Simulation summary

1. tetragonal Ba₂SeH₂ in I4/mmm, +0.8% [100] uniaxial strain: PET-MAD-S 1.6 (machine-learned potential) average volume per atom 24.3 A^3/atom
2. orthorhombic HgCu₂GeSe₂Te₂ in Amm2, +2.4% [100] uniaxial strain: PET-OMAD-S+D3(BJ) (machine-learned potential) average volume per atom 24.6 A^3/atom
3. monoclinic CaSiP₂O₈ in C2/c, -3.6% [001] uniaxial strain: r2SCAN meta-GGA average volume per atom 10.8 A^3/atom
4. cubic ytterbium iron hydride Yb₂FeH₆ in Fm-3m: DFT (PBEsol) average volume per atom 8.7 A^3/atom
5. tetragonal Al₂CuPt₂CoMo₂ in P-4m2: DFT (PBEsol) average volume per atom 14.1 A^3/atom
6. ScPt5In2 in I4/mmm: DFT (PBEsol) average volume per atom 16.4 A^3/atom
7. ZnP2 in R3m: r2SCAN meta-GGA average volume per atom 15.9 A^3/atom; vs lab value: ZnP2 (P43212): volume 19.82 Å³/atom (diffraction)
8. rhombohedral PdSrSb₂O₆ in R3: rSCAN average volume per atom 15.1 A^3/atom
9. Y2Ni3AlGe4 in P-4m2: r2SCAN meta-GGA average volume per atom 16.3 A^3/atom
10. rhombohedral titanium gallium nitride Ti₂GaN in R-3m: DFT (PBEsol) average volume per atom 12.7 A^3/atom
11. TlLaIn2Cl6 in R3: r2SCAN meta-GGA (remark: doubtful: it relaxed to a cell whose proportions differ from the given one's by over 8%) average volume per atom 33.6 A^3/atom
12. Ba3CaRu2S9 in P-3m1: DFT-LDA average volume per atom 22.2 A^3/atom